{"compound": "Sn3Ag12Sb", "space_group": "#25", "method": "MACE-MPA-0 (machine-learned potential)", "polycrystalline shear modulus in the Voigt-Reuss-Hill approximation [GPa]": 18.42, "Young's modulus (Voigt–Reuss–Hill average) [GPa]": 50.51, "Poisson's ratio from the Hill-averaged bulk and shear moduli": 0.371, "polycrystalline longitudinal sound velocity [km s⁻¹]": 3.097, "polycrystalline transverse sound velocity [km s⁻¹]": 1.402, "Debye temperature from elastic wave velocities [K]": 174.4}
{"compound": "SnMgO2", "space_group": "#74", "system": "-3.6% [010] uniaxial strain, lateral dimensions fixed", "method": "HSE06@PBE", "calculated energy band gap [eV]": 2.09}
{"compound": "AlSb", "space_group": "#194", "method": "HSE", "calculated energy band gap [eV]": 0.00, "experiment": "AlSb (F-43m): band gap 1.58 eV (indirect)"}
{"compound": "NbTaO5", "space_group": "#26", "method": "GGA-PBEsol", "remark": "doubtful", "hole effective mass m_h* harmonically averaged over directions [m0]": 4.824}
{"compound": "ordered Mg0.5Zn0.5O", "space_group": "#156", "system": "uniaxially strained by -1.5% along [0001]", "method": "GGA-PBEsol", "average transverse strain [%]": 0.488}
{"compound": "L11 CuNi", "system": "uniaxially strained by +1.5% along [0001]", "method": "GGA-PBEsol", "remark": "doubtful", "D(E) averaged from about 0.2 eV below to about 0.2 eV above E_F [states/eV per atom]": 0.833, "spin polarisation near the Fermi level [%]": -15.01}
{"compound": "NbSe2", "system": "ultrathin sheet, keeping the NbS2 lattice", "method": "GGA-PBEsol", "D(E) averaged from about 0.2 eV below to about 0.2 eV above E_F [states/eV per atom]": 0.924}
{"compound": "In2Ga3AlSb6", "space_group": "Cm", "system": "+3.6% shear strain between [010] and [100]", "method": "r²SCAN", "elastic strain energy [meV per atom]": 3.772, "shearing stress [GPa]": 1.066}
{"compound": "NiCoTiSi3", "space_group": "#160", "system": "(0001) in-plane biaxial strain of -2%", "method": "GGA-PBE", "D(E) averaged from about 0.2 eV below to about 0.2 eV above E_F [states/eV per atom]": 0.424, "elastic strain energy [meV per atom]": 9.117, "average in-plane stress (σ_xx + σ_yy)/2 (tensile > 0) [GPa]": -5.344}
{"compound": "NbScPb2O6", "space_group": "#25", "method": "GGA-PBEsol", "calculated minimum direct band gap [eV]": 2.335, "experiment": "NbScPb2O6 (alloy, Pm-3m): band gap 3.2 eV (optical absorption edge)"}
{"compound": "orthorhombic RbH2PO4", "space_group": "#43", "method": "GGA-PBE", "formation enthalpy [eV per atom]": -1.83, "experiment": "RbH2PO4 (I-42d): formation enthalpy -2.0248 eV/atom (298 K)"}
{"compound": "Ni2CdSiO6", "space_group": "#164", "method": "GGA-PBE", "D(E) averaged from about 0.2 eV below to about 0.2 eV above E_F [states/eV per atom]": 0.453}
{"compound": "PtCoSi4", "space_group": "#166", "method": "SCAN", "remark": "doubtful: it includes the strain energy of another functional's geometry", "formation enthalpy [eV per atom]": -0.51}
{"compound": "PtTiSe4", "space_group": "#12", "method": "r²SCAN+rVV10", "cell volume per atom [Å3/atom]": 22.3}
{"compound": "Ti4HfC2N3", "space_group": "#160", "method": "vdW-DF2", "D(E) averaged from about 0.2 eV below to about 0.2 eV above E_F [states/eV per atom]": 0.303}
{"compound": "GeTe", "space_group": "F-43m", "method": "r²SCAN", "D(E) averaged from about 0.4 eV below to about 0.4 eV above E_F [states/eV per atom]": 0.222}